Calculated properties

compound & space group & system & experiment & method & remark & result \\
\hline
CsRbOsCl$_{4}$Br$_{2}$ & No. 119 & - & - & DFT (r2SCAN) & - & ΔE$_{f}$ -1.39 eV per atom \\
TaVSi$_{6}$C$_{8}$ & No. 6 & uniaxial strain ∥ [100]: -1.5% & - & PBEsol+DMFT & - & largest long-lived d-shell local moment in the paramagnetic state 0.399 μB; largest instantaneous d-shell magnetic moment 1.734 μB; quasiparticle mass renormalization 1.197 \\
La$_{2}$Rh$_{4}$FeSb$_{3}$ & No. 115 & - & - & AM05 & - & net magnetization 0.31 μB/atom \\
Pd$_{8}$Mn & No. 139 & NSP calculation & - & DFT (LDA) & doubtful: it includes the strain energy of another functional's geometry & energy relative to the FM-initialized state 1037 meV per Mn atom \\
Ta3NbW2Ru2 & Pmm2 & - & - & r2SCAN+rVV10 & - & electronic DOS in a window of about ±0.2 eV centered on the Fermi energy 0.368 states/eV per atom \\
Cd2Al2Se3Te2 & P-3m1 & -1.5% biaxial strain in the (0001) plane & - & r2SCAN+D4 & - & calculated band gap 1.32 eV \\
MnFe3S4 & P-42m & - & - & DFT-PBEsol & - & lowest ω$_{opt}$(Γ) (< 0 if imaginary) 111.5 cm-1 \\
V$_{2}$Pt$_{3}$ & No. 71 & external pressure of 3 GPa & - & PET-OMAD-S (machine-learned potential) & - & atomic volume 13.9 A^3/atom \\
Ga$_{3}$B$_{2}$P$_{2}$Sb$_{3}$ & No. 119 & - & - & SevenNet-l3i5 (machine-learned potential) & doubtful: it relaxed to a cell whose proportions differ from the given one's by over 8% & polycrystalline shear modulus in the Voigt-Reuss-Hill approximation 26.28 GPa; Young's modulus (Voigt–Reuss–Hill average) 67.04 GPa; c$_{11}$ 75.13 GPa; c$_{12}$ 22.25 GPa; c$_{13}$ 43.69 GPa; c$_{33}$ 92.33 GPa \\
MgLa$_{3}$N & No. 47 & (010)-plane biaxial strain: -3% & - & DFT-PBEsol & - & atomic volume 25.7 A^3/atom \\
C$_{5}$H$_{8}$O$_{3}$ & No. 15 & - & - & TASK & - & electron effective mass m* 3.45 m₀ \\
WAg$_{12}$ & No. 204 & - & - & SevenNet-l3i5 (machine-learned potential) & without LO-TO splitting & highest-frequency Γ mode without LO–TO splitting 148 cm-1 \\
C$_{20}$H$_{8}$S$_{2}$ & No. 14 & external pressure of 1.5 GPa & - & r2SCAN+D3(BJ) & - & calculated band gap 1.93 eV \\
Mg$_{3}$PN$_{3}$ & No. 194 & external pressure of 3 GPa & - & hybrid DFT (HSE06) & - & atomic volume 12.6 A^3/atom \\
Pt$_{6}$Co$_{5}$Si & No. 65 & - & - & PBEsol+DMFT & - & largest long-lived d-shell local moment in the paramagnetic state 1.633 μB; largest instantaneous d-shell magnetic moment 1.913 μB; quasiparticle mass renormalization 4.178 \\
C$_{4}$H$_{6}$I$_{2}$N$_{2}$Zn & No. 63 & external pressure of 1 GPa & C4H6I2N2Zn (Cmcm) at ambient pressure: volume = 17.37 Å³/atom (220 K, diffraction) & DFT (LDA) & - & atomic volume 14.5 A^3/atom \\
Hf2Ni2Au & P4/mbm & -3% biaxial strain in the (100) plane & - & SG4 & - & atomic volume 15.0 A^3/atom \\
SrPdPb$_{3}$ & No. 107 & - & - & HSE12 & - & polycrystalline shear modulus in the Voigt-Reuss-Hill approximation 10.37 GPa; Young's modulus (Voigt–Reuss–Hill average) 29.17 GPa; c$_{11}$ 60.50 GPa; c$_{12}$ 45.86 GPa; c$_{13}$ 45.90 GPa; c$_{33}$ 69.94 GPa \\
Pb2GeBeTe4 & Cmmm & - & - & DFT (r2SCAN) & - & atomic volume 30.9 A^3/atom \\
YbNi2As2 & I4/mmm & -1% biaxial strain in the (100) plane & - & MS-B86bl & - & electronic DOS in a window of about ±0.2 eV centered on the Fermi energy 0.445 states/eV per atom; strain energy 2.146 meV/atom; mean in-plane normal stress in the tension-positive convention -2.203 GPa \\
VHf$_{3}$S$_{4}$Te$_{4}$ & No. 156 & - & - & DFT (LDA) & - & electronic DOS in a window of about ±0.4 eV centered on the Fermi energy 0.432 states/eV per atom; spin polarization near E$_{F}$ 19.08 %; highest spin moment of any atom 0.906 μB \\
MnCo$_{3}$Al$_{2}$ & No. 164 & uniaxial strain ∥ [0001]: +3% & - & PET-OMat-S (machine-learned potential) & - & strain energy 9.672 meV/atom; tension-positive uniaxial stress 8.592 GPa \\
SrScS$_{2}$ & No. 166 & - & - & DFT-PBEsol & without LO-TO splitting & highest-frequency Γ mode without LO–TO splitting 300 cm-1 \\
VMoB$_{3}$ & No. 38 & Amm2-ordered, unlike-pair fraction 56% & - & DFT-PBEsol & - & electronic DOS in a window of about ±0.4 eV centered on the Fermi energy 0.391 states/eV per atom; relative energy vs. C2/m ordering -5.636 meV/atom \\
TiCr$_{2}$ & No. 227 & uniaxial strain ∥ [111]: +1.2% & - & PBEsol+DMFT & - & calculated band gap 0.00 eV \\
In$_{3}$Ga$_{2}$As$_{3}$Sb$_{2}$ & No. 119 & - & - & PET-MAD-S 1.6 (machine-learned potential) & without LO-TO splitting & highest-frequency Γ mode without LO–TO splitting 246 cm-1 \\
GeSeTe & - & two-dimensional crystal, biaxial strain ε$_{∥}$ = +1% & - & DFT-PBEsol & - & lowest ω$_{opt}$(Γ) (< 0 if imaginary) 71.23 cm-1 \\
Cs$_{2}$KHS$_{2}$O$_{8}$ & No. 12 & - & - & evGW0@r2SCAN & - & calculated band gap 8.63 eV \\
beta-brass (CuZn) & No. 221 & - & density = 8.32 g/cm³ (zhanghengite, calculated from X-ray cell), a = 2.951 Å (CsCl type (B2)) & DFT-PBEsol & - & density 8.648 g/cm³; avg. NN distance r$_{NN}$ 2.524 Å; a 2.914 Å; mean Zn-site bond distance (CN = 8) 2.524 Å \\
In$_{2}$GaTe$_{2}$S & No. 99 & - & - & DFT (LDA) & - & atomic volume 26.6 A^3/atom \\
Zr$_{4}$InBi & No. 65 & (100)-plane biaxial strain: +1% & - & DFT (r2SCAN) & - & electronic DOS in a window of about ±0.2 eV centered on the Fermi energy 0.617 states/eV per atom; strain energy 2.598 meV/atom; mean in-plane normal stress in the tension-positive convention 1.776 GPa \\
UCoP$_{2}$ & No. 139 & - & - & DFT-PBEsol & - & ΔE$_{f}$ -0.85 eV per atom \\